DFT results

According to G0W0@r²SCAN, Cd2GeO4 (Pnma, #62) (atoms: as cut) has a computed G₀W₀ gap of 3.62 eV. Measurements on it find a band gap of 3.15 eV (powder, photoelectrolysis spectra). At the r²SCANh level, RuGe53 (F-43m, #216) shows a formation enthalpy of 0.02 eV atom⁻¹. According to HSE06, Bi2FeGaO6 (P1) has a computed VBM–CBM gap of 3.23 eV. At the r2SCAN level, Rh5Mg3B2 (P4/mbm, #127) shows a formation enthalpy of -0.60 eV atom⁻¹. At the r2SCAN level, a (20-1) slab of Ga4Zn7Er3 (C2/m, #12) shows a γ_surf of 1.27 J/m^2. At the r²SCAN+rVV10 level, a (111) slab of PdLi2Br4 (Cmce, #64) shows a γ_surf of 0.26 J/m^2. According to G0W0@r²SCAN, UK2TeO7 (P21/c, #14) has a computed difference between the direct and fundamental G0W0 band gaps without excitonic effects of 0.08 eV. At the r2SCAN level, a (110) slab of FeTi (Pm-3m, #221) (remark: on (110), O next to Fe and Ti, H to Fe) shows an energy barrier for H2O dissociation from the molecularly adsorbed state (r²SCAN) of 0.11 eV and a r²SCAN transition state energy for dissociative chemisorption of H2O of -0.686 eV. According to HSE06, VCu3Te4 (P-43m, #215) has a net magnetic moment μ of 0.00 μB per atom. At the r²SCAN+rVV10 level, a (010) slab of Al2Sc5Ge2 (Pnma, #62) shows a γ_surf of 1.63 J/m^2. According to r2SCAN, the (10-10) surface of Y3Zr2Sb3 (P63/mcm) has a r²SCAN adsorption energy of O of -3.017 eV. At the r2SCAN level, Sn2SrP2 (R-3m, #166) shows a bulk modulus B of 47 GPa.